1. spinel MgV2O4 (Fd-3m), biaxially strained by +2% in the (001) plane: r²SCAN+D3(BJ)-ATM (remark: not the ground state) average volume per atom 10 Å³/atom; vs experimental value: unstrained MgV2O4 (Fd-3m): volume 10.66 Å³/atom (diffraction)
2. tetragonal ordered PtS0.5Se0.5 (P-4m2), uniaxial [110] strain of -1%: r²SCAN average volume per atom 20 Å³/atom
3. tetragonal ditantalum silicide (I4/mcm): GGA-PBEsol average volume per atom 16 Å³/atom
4. monoclinic ordered AuAlS0.5Se1.5 (C2): MACE-MPA-0 (machine-learned potential) average volume per atom 24 Å³/atom
5. rhombohedral ordered Cd0.4Zn0.6Se0.8Te0.2 (R3m): GGA-PBEsol average volume per atom 26 Å³/atom
6. tetragonal LaYS2 (P4/mmm): HSE average volume per atom 23 Å³/atom
7. tetragonal CuInSiS4 (I-4), biaxially strained by -0.5% in the (001) plane: PET-OMat-S+D3(BJ) (machine-learned potential) average volume per atom 21 Å³/atom
8. tetragonal Na2SCl4IBr (I4): PET-MAD-S 1.6 (machine-learned potential) average volume per atom 29 Å³/atom